Task: estimate the r2SCAN result for a neutral O interstitial in Mg2Zr3O8 (P63mc) (26-atom cell).
Answer: largest host-atom relaxation distance 0.427 Å

Q: What does PBEsol give for La substituting for Y in Be2YTaSi2 (P-3m1) (1 in 4)?
A: The density of states within about 0.4 eV of the Fermi energy is 0.228 states/eV per atom.

Task: estimate the HSE06 result for a 2D sheet of tungsten(IV) sulfide (WS2) (P63/mmc, hexagonal) (2 layers).
Answer: valence band maximum below the vacuum level 5.69 eV
Experiment gives WS2 (R3m) an ionisation energy of 5.74 eV (film, 1 layer).

Q: What does r2SCAN give for the neutral Ti vacancy in YTiSi (P4/nmm, tetragonal) (24-atom cell) (remark: doubtful)?
A: The M_tot per cell is 3.736 Bohr magnetons.

Q: What does LDA give for a 2D sheet of In2GaSb3Te9 (remark: doubtful: the cell and its end members may not have kept one structure)?
A: The alloy formation energy referenced to the corresponding InSbTe3 and GaSbTe3 sheets is 0.908 meV per atom.

Q: What does WC give for the (110) face of NbNiSi (F-43m, cubic) (8.0 Å film) (remark: doubtful: it includes the strain energy of another functional's geometry)?
A: The γ_surf is 2.15 J m⁻².

Q: What does AM05 give for the neutral N vacancy (next to 6 Zr) in HfZr2N3 (P-3m1, trigonal) (24-atom cell, from the pure elements) (remark: doubtful: it includes the strain energy of another functional's geometry)?
A: The energy of formation is 3.64 eV.

Q: What does PET-MAD-S 1.6 (machine-learned potential) give for In4As3N (P-43m, cubic)?
A: The formation enthalpy is -0.19 eV atom⁻¹.

Q: What does GFN1-xTB (tight binding) give for ordered Al0.5Ga0.5P (P-4m2, tetragonal)?
A: The highest zone-center phonon frequency of the computed cell is 368.3 1/cm and the GaP–AlP mixing energy (F-43m endmembers as reference) is -46.37 meV per atom.

Q: What does PBE give for the (11-20) face of Ga2AlAs3 (P3m1, trigonal) (4.1 Å film)?
A: The EA is 3.64 eV.

Q: What does SevenNet-0 (machine-learned potential) give for CdZn2O3 (R3, rhombohedral)?
A: The average volume per atom is 13.8 Å3/atom.

Task: estimate the r2SCAN+rVV10 result for a neutral interstitial Li atom in cubic trihafnium tetranitride (I-43d, cubic) (28-atom cell, N-rich) (remark: doubtful: it includes the strain energy of another functional's geometry).
Answer: energy of formation 4.11 eV